Bi4V2O11 [P1] | r²SCAN+rVV10 | bulk over shear modulus: 1.84 | longitudinal sound speed: 2.93 km/s | transverse sound speed: 1.65 km/s | mean sound speed: 1.83 km/s | Debye temperature: 212 K | minimum lattice thermal conductivity: 0.53 W/(m K)
MgPdAs [P4/nmm] | r²SCAN (remark: metallic, and in good metals electrons carry most of the heat) | bulk over shear modulus: 3.02 | longitudinal sound speed: 4.49 km/s | transverse sound speed: 2.15 km/s | mean sound speed: 2.42 km/s | Debye temperature: 276 K | minimum lattice thermal conductivity: 0.72 W/(m K)
Cs3Sn2(SO4)2Cl3 [C2/m] | r²SCAN | bulk over shear modulus: 2.11 | longitudinal sound speed: 2.96 km/s | transverse sound speed: 1.60 km/s | mean sound speed: 1.78 km/s | Debye temperature: 185 K | minimum lattice thermal conductivity: 0.41 W/(m K)
Sb3Se4 [C2/m] | r²SCAN+rVV10 (remark: metallic, and in good metals electrons carry most of the heat) | bulk over shear modulus: 4.01 | longitudinal sound speed: 2.95 km/s | transverse sound speed: 1.28 km/s | mean sound speed: 1.44 km/s | Debye temperature: 140 K | minimum lattice thermal conductivity: 0.32 W/(m K)
Pb3Mg3(TeO6)(PO4)2 [P321] | r²SCAN | bulk over shear modulus: 2.79 | longitudinal sound speed: 4.46 km/s | transverse sound speed: 2.20 km/s | mean sound speed: 2.46 km/s | Debye temperature: 305 K | minimum lattice thermal conductivity: 0.85 W/(m K)
BiGaAlSe4 [P4/nnc] | r²SCAN+rVV10 | bulk over shear modulus: 1.25 | longitudinal sound speed: 3.14 km/s | transverse sound speed: 1.95 km/s | mean sound speed: 2.15 km/s | Debye temperature: 214 K | minimum lattice thermal conductivity: 0.44 W/(m K)
AuRu(PO4)2 [P-1] | r²SCAN | bulk over shear modulus: 1.83 | longitudinal sound speed: 4.64 km/s | transverse sound speed: 2.61 km/s | mean sound speed: 2.90 km/s | Debye temperature: 370 K | minimum lattice thermal conductivity: 1.0 W/(m K)
SrAg2SnSe4 [I222] | r²SCAN+rVV10 | bulk over shear modulus: 2.83 | longitudinal sound speed: 3.19 km/s | transverse sound speed: 1.56 km/s | mean sound speed: 1.76 km/s | Debye temperature: 175 K | minimum lattice thermal conductivity: 0.40 W/(m K)
Sc2Pd2Ga3 [C2/m] | r²SCAN (remark: metallic, and in good metals electrons carry most of the heat) | bulk over shear modulus: 2.46 | longitudinal sound speed: 5.05 km/s | transverse sound speed: 2.59 km/s | mean sound speed: 2.90 km/s | Debye temperature: 335 K | minimum lattice thermal conductivity: 0.86 W/(m K)
Ca2PdRuO6 [C2/m] | r²SCAN (remark: metallic, and in good metals electrons carry most of the heat) | bulk over shear modulus: 3.23 | longitudinal sound speed: 6.56 km/s | transverse sound speed: 3.07 km/s | mean sound speed: 3.46 km/s | Debye temperature: 454 K | minimum lattice thermal conductivity: 1.4 W/(m K)
wurtzite MgO [P63mc] | r²SCAN | bulk over shear modulus: 2.53 | longitudinal sound speed: 8.06 km/s | transverse sound speed: 4.10 km/s | mean sound speed: 4.60 km/s | Debye temperature: 601 K | minimum lattice thermal conductivity: 1.7 W/(m K) [experiment: MgO (Fm-3m): longitudinal speed of sound = 9.71 km/s (Voigt-Reuss-Hill average of measured elastic constants), transverse speed of sound = 6.05 km/s (Voigt-Reuss-Hill average of measured elastic constants); MgO (cubic, Fm-3m): Debye temperature = 950 K (single crystal)]
Pb2Cd3(SeO3)4I2 [P2/c] | r²SCAN | bulk over shear modulus: 1.96 | longitudinal sound speed: 3.02 km/s | transverse sound speed: 1.67 km/s | mean sound speed: 1.86 km/s | Debye temperature: 206 K | minimum lattice thermal conductivity: 0.49 W/(m K)
Ag6InSb [Pmm2] | r²SCAN (remark: metallic, and in good metals electrons carry most of the heat) | bulk over shear modulus: 3.48 | longitudinal sound speed: 3.55 km/s | transverse sound speed: 1.62 km/s | mean sound speed: 1.82 km/s | Debye temperature: 204 K | minimum lattice thermal conductivity: 0.53 W/(m K)
W3O8 [P2/c] | r²SCAN+U | bulk over shear modulus: 3.00 | longitudinal sound speed: 4.74 km/s | transverse sound speed: 2.28 km/s | mean sound speed: 2.56 km/s | Debye temperature: 331 K | minimum lattice thermal conductivity: 0.98 W/(m K)
Y4NiGa12 [Im-3m] | r²SCAN (remark: metallic, and in good metals electrons carry most of the heat) | bulk over shear modulus: 1.46 | longitudinal sound speed: 4.92 km/s | transverse sound speed: 2.94 km/s | mean sound speed: 3.26 km/s | Debye temperature: 368 K | minimum lattice thermal conductivity: 0.87 W/(m K)
Sc6Mg7 [R-3m] | r²SCAN (remark: metallic, and in good metals electrons carry most of the heat) | bulk over shear modulus: 2.01 | longitudinal sound speed: 5.95 km/s | transverse sound speed: 3.25 km/s | mean sound speed: 3.62 km/s | Debye temperature: 376 K | minimum lattice thermal conductivity: 0.84 W/(m K)